Simulation summary

Task: estimate the r²SCAN result for SrCu2As2 (space group P-3m1) (-2.4% isotropic strain within the (0001) plane).
Answer: cell length a 3.957 Å, lattice parameter c 7.420 Å, density 6.017 g/cm3, avg. NN distance rNN 2.540 Å, shortest center-to-vertex distance in the Cu coordination polyhedron 2.399 Å and largest Cu–ligand distance in the first coordination shell 2.425 Å

Task: estimate the r²SCAN result for ReMoO6 (space group P4/nmm) (-1.5% biaxial strain in the (001) plane).
Answer: cell length a 5.211 Å, lattice parameter c 7.825 Å, density 5.912 g/cm3, avg. NN distance rNN 1.792 Å, shortest center-to-vertex distance in the Re coordination polyhedron 1.738 Å and largest Re–ligand distance in the first coordination shell 2.131 Å

Q: What does r²SCAN give for BaSb2 (space group P21/m) (-1.5% biaxial strain in the (001) plane)?
A: The cell length a is 5.139 Å, the cell parameter along the b axis is 4.345 Å, the lattice parameter c is 9.781 Å, the density is 5.883 g/cm3, the avg. NN distance rNN is 3.116 Å and the shortest center-to-vertex distance in the Sb coordination polyhedron is 2.892 Å.

As measured, SrZrO3 (Pnma) has a density of 5.48 g/cm³.
Q: What does GGA-PBE give for SrZrO3 (space group P4mm)?
A: The cell length a is 4.162 Å, the lattice parameter c is 4.227 Å, the density is 5.145 g/cm3, the avg. NN distance rNN is 2.187 Å, the shortest center-to-vertex distance in the O coordination polyhedron is 2.024 Å and the largest O–ligand distance in the first coordination shell is 2.202 Å.

In experiments on KRu4O8 (I4/m), a = 9.885, c = 3.127 Å (diffraction).
Task: estimate the GGA-PBE result for hollandite-type KRu4O8.
Answer: cell length a 9.940 Å, lattice parameter c 3.165 Å, density 6.069 g/cm3, avg. NN distance rNN 2.042 Å, shortest center-to-vertex distance in the Ru coordination polyhedron 1.935 Å and largest Ru–ligand distance in the first coordination shell 2.060 Å

Task: estimate the GGA-PBE result for zinc-blende GeC (space group F-43m) (+1.2% uniaxial strain along [111]).
Answer: cell length a 4.622 Å, density 5.694 g/cm3, avg. NN distance rNN 1.998 Å, shortest center-to-vertex distance in the C coordination polyhedron 1.998 Å, largest C–ligand distance in the first coordination shell 2.013 Å and average strain perpendicular to the loading direction -0.117 %

Q: What does GGA-PBEsol give for TiSnSi8C10 (space group R3m)?
A: The cell length a is 3.144 Å, the lattice parameter c is 77.80 Å, the density is 3.824 g/cm3 and the avg. NN distance rNN is 1.901 Å.

Task: estimate the GGA-PBE result for BaSrBi (space group Imm2) (-2.4% isotropic strain within the (100) plane).
Answer: cell length a 5.327 Å, cell parameter along the b axis 5.164 Å, lattice parameter c 18.24 Å, density 5.743 g/cm3, avg. NN distance rNN 3.465 Å and shortest center-to-vertex distance in the Bi coordination polyhedron 3.409 Å